Calculated properties

Ca3SeSi2C (space group Cmmm, no. 65)
functional: TM
atomic volume: 27.0 Å^3/atom

Rh2AuAl (space group P4/mmm)
functional: r²SCAN
N(E) within ~0.2 eV of E_F: 0.920 states/eV per atom
mean Fermi speed: 3.102 10⁵ m/s

Sc6Tl2InS3 (space group C2/m)
functional: MACE-MPA-0 (machine-learned potential)
atomic volume: 21.2 Å^3/atom

Zr6Zn4InSn (space group I4/mmm, no. 139)
functional: r²SCAN+D3(BJ)
formation energy: -0.36 eV atom⁻¹

Al5C3N (space group P63mc), -0.5% uniaxial strain along [11-20]
functional: HSE
calculated E_gap: 1.69 eV
experimental value: unstrained Al5C3N (alloy, P63/mmc): band gap = 2.2 eV

Sn2Si2Ge (space group R3m), -1.6% uniaxial strain along [0001]
functional: OFR2
N(E) within ~0.2 eV of E_F: 0.032 states/eV per atom

Mg2Hf2AsP3 (space group Pm, no. 6), external pressure of 1.5 GPa
functional: HSE
N(E) within ~0.2 eV of E_F: 0.100 states/eV per atom

KLi2SbS4 (space group I-42m, no. 121)
functional: SevenNet-0 (machine-learned potential)
formation energy: -0.87 eV atom⁻¹

Fr2NaGaCl5F (space group I4mm)
functional: r²SCAN+D3(BJ)-ATM
ε(0): 8.6

PdIn2 (space group I4/mcm, no. 140), +1.6% biaxial strain parallel to (100), zero out-of-plane strain
functional: r²SCAN
total energy per atom referenced to zero strain: 5.938 meV per atom
mean in-plane stress σ_∥ (positive = tensile): 2.683 GPa

PbCdBr2I2 (space group C2/m, no. 12), +3.38% shear, axes [010] and [001]
functional: HSE06+D3
calculated E_gap: 3.38 eV

AgH3NI (space group P21/m, no. 11)
functional: r²SCAN
mean bond length at the I site for 4-fold coordination: 2.850 angstrom

MgZnSn2As4 (space group Pc, no. 7)
functional: GGA-PBEsol
remark: doubtful: the gap is so narrow that the bands may be inverted
conduction-band effective mass: 0.02 m_0

InGaSe2 (space group R3m, no. 160), fixed InAlSe2 cell
functional: LDA
N(E) within ~0.2 eV of E_F: 0.242 states/eV per atom
mean Fermi speed: 6.238 10⁵ m/s

ScAlSe2O6F2 (space group Pm)
functional: r²SCAN
conduction-band effective mass: 1.60 m_0

LuCuGa (space group P63/mmc, no. 194)
functional: GGA-PBEsol
⟨ρλ⟩ (orientational average): 10.46 10⁻¹⁶ Ω m²
ρλ figure of merit for basal-plane transport: 14.86 10⁻¹⁶ Ω m²
ρ_0 × λ (∥ c): 6.574 10⁻¹⁶ Ω m²
ν_H: 0.244
v_L (polycrystal): 4.253 km s⁻¹
aggregate shear-wave velocity V_S: 2.476 km s⁻¹

TaMo5 (space group Cmmm, no. 65)
functional: TPSS
calculated E_gap: 0.00 eV

Sc3AlO (space group Pmmm)
functional: MS2
N(E) within ~0.2 eV of E_F: 0.529 states/eV per atom

LaScC (space group Pmmn, no. 59)
functional: HSE
N(E) within ~0.2 eV of E_F: 0.548 states/eV per atom

Zr2Si3 (space group Fdd2, no. 43)
functional: GGA-PBEsol
bulk modulus B_0: 142 GPa

AuIn3As2Te2 (space group P-4m2), +6.75% shear strain between [110] and [001]
functional: r²SCAN+SOC
remark: doubtful: the gap is so narrow that the bands may be crossed or inverted
calculated direct band gap: 0.045 eV

CaPtSn2Si (space group I4mm)
functional: GGA-PBEsol
theoretical density: 7.469 g/cm³
mean nearest-neighbour (NN) spacing: 2.658 angstrom
a-axis lattice constant: 4.566 angstrom
unit cell dimension c: 10.68 angstrom
⟨d_NN⟩ (Ca site, 17-fold coordination): 3.503 angstrom

RbZnBiF6 (space group P312)
functional: HSE
calculated direct band gap: 6.093 eV

SrPdAl3 (space group I4mm)
functional: HISS
calculated E_gap: 0.00 eV